Calculated properties

PBEsol run on tetragonal NiAu4 in I4/mmm (remark: without LO-TO splitting) finished: highest Γ-point phonon frequency = 218 cm⁻¹
rev-vdW-DF2 run on rhombohedral TaV3O8 in R-3 finished: enthalpy of formation = -2.52 eV/atom
SevenNet-0 (machine-learned potential) run on trigonal ordered In0.5Sc0.5N in P3m1 finished: enthalpy of formation = -0.84 eV/atom
r2SCAN+rVV10 run on trigonal VMo2TaSe8 in P3m1, in the unit cell of VMo2TaS8 finished: spin polarization P close to the Fermi level = -14.26 %, highest spin magnetic moment among all atomic sites = 1.022 Bohr magnetons
optB88-vdW run on tetragonal Hf3Sn2 in P4/mbm finished: N(E) within ~0.2 eV of EF = 0.772 states/eV per atom, Voigt–Reuss–Hill shear modulus = 55.72 GPa, Young's modulus E in the Hill approximation = 142.6 GPa, elastic modulus C11 = 181.4 GPa, elastic modulus C12 = 77.12 GPa, elastic modulus C13 = 77.36 GPa
LDA run on tetragonal CoPt in P4/nmm finished: bulk modulus B0 = 277 GPa
PBEsol run on rhombohedral chromium(III) selenide, (0001) plane strained biaxially by -3%, remaining dimensions unchanged finished: theoretical bandgap energy = 0.00 eV
GFN1-xTB (tight binding) run on tetragonal MoPd7 in I4/mmm, under biaxial strain of -0.75% in the (100) plane finished: V/N = 16.0 Å^3/atom
PBEsol run on tetragonal LaCrO4 (lanthanum chromate(V)) in I4_1/a, ferromagnetic finished: enthalpy of formation = -2.68 eV/atom
HSE06 run on HfZrIr2Co2In2 in P-4m2, -1.6% biaxial strain in the (001) plane finished: theoretical bandgap energy = 0.00 eV
PET-MAD-S 1.6 (machine-learned potential) run on trigonal CsCdBiBr6 in P-31c (remark: without LO-TO splitting) finished: highest Γ-point phonon frequency = 174 cm⁻¹
LDA run on NiAs-type BaO in P63/mmc, at 12 GPa finished: effective mass of electrons = 0.45 m0 [experiment: BaO (phase not stated) at ambient pressure: electron mass = 0.59 m_e (600 K, Hall mobility)]
HISS run on orthorhombic Sr4In2Au6Sn3Ge5 in Fmm2 finished: N(E) within ~0.4 eV of EF = 0.216 states/eV per atom
r2SCAN run on LaYScGaC in Pmmm finished: N(E) within ~0.4 eV of EF = 0.442 states/eV per atom
PBEsol run on tetragonal SnZrO3 in P4mm, +0.5% [110] uniaxial strain finished: V/N = 14.2 Å^3/atom
PET-MAD-S 1.6+D3(BJ) (machine-learned potential) run on rhombohedral InGeTe3 in R-3, under biaxial strain of -4.5% in the (0001) plane finished: energy relative to the unstrained structure = 36.57 meV/atom, mean in-plane normal stress in the tension-positive convention = -4.465 GPa
MACE-MPA-0 (machine-learned potential) run on tetragonal AgCu5P in P4/mmm finished: bulk modulus B0 = 111 GPa
HLE16 run on orthorhombic K3SbO4 in Imm2 finished: harmonic average of the effective mass of holes over crystal directions = 4.846 m0
r2SCAN run on tetragonal Ta3Ni4 in I4/mmm finished: enthalpy of formation = -0.27 eV/atom
LDA run on Sc4RhAu2Ga in R-3m finished: theoretical bandgap energy = 0.00 eV
MGGAC run on orthorhombic GeH3Cl (chlorogermane) in Cmc2_1, at 1 gigapascals (remark: doubtful) finished: harmonic average of the effective mass of holes over crystal directions = 1.385 m0
SevenNet-0+D3(BJ) (machine-learned potential) run on tetragonal CaC2 (calcium carbide) in I4/mmm, under biaxial strain of +1.5% in the (001) plane finished: V/N = 16.1 Å^3/atom [experiment: unstrained CaC2 (P-1): volume = 16.32 Å³/atom (diffraction)]
r2SCAN-L run on tetragonal MoCo3Pt4 in I4/mmm finished: V/N = 14.0 Å^3/atom
r2SCAN run on tetragonal CoSn2 (cobalt distannide) in I4/mcm, under biaxial strain of -0.8% in the (100) plane finished: theoretical bandgap energy = 0.00 eV